First-principles data

DFT-r2SCAN predicts that VTiLaO6 in Pna21 has a volume of 12 Å³ per atom.
DFT-r2SCAN predicts that TiY2O2N2 in R3m has a volume of 13 Å³ per atom.
r2SCAN+rVV10 predicts that marcasite-type CrSb2 has a volume of 23 Å³ per atom. Measurements on CrSb2 (Pnnm) find a volume of 22.59 Å³/atom (diffraction).
DFT-r2SCAN predicts that Cr3SiTe3 in Cm has a volume of 22 Å³ per atom.
DFT-r2SCAN predicts that YIn3O3 in P3 has a volume of 18 Å³ per atom.
r2SCAN+rVV10 predicts that Au2SbO3 in P-1 has a volume of 13 Å³ per atom.
r2SCAN+rVV10 gives Sr2SnC3 in P-1 a volume of 24 Å³ per atom.
DFT-r2SCAN gives CaSr3H6F2 in Pm a volume of 14 Å³ per atom.
DFT-r2SCAN gives Au2PtO5 in Imma (NSP calculation) a volume of 15 Å³ per atom.
DFT-r2SCAN predicts that ZnSrTe2 in P212121 has a volume of 37 Å³ per atom.
HSE06+D3 predicts that BiGa2O5 in Pc has a volume of 11 Å³ per atom.
r2SCAN+U gives MoFeO4 in P-1 a volume of 11 Å³ per atom.
DFT-r2SCAN gives Rb2RuO4 in Pnma a volume of 20 Å³ per atom.
DFT-r2SCAN gives AlFeRu2 in Fm-3m a volume of 13 Å³ per atom.
r2SCAN+rVV10 gives Bi2Sn3 in P-3m1 a volume of 35 Å³ per atom.
r2SCAN+rVV10 predicts that WSe3 in P2 has a volume of 26 Å³ per atom.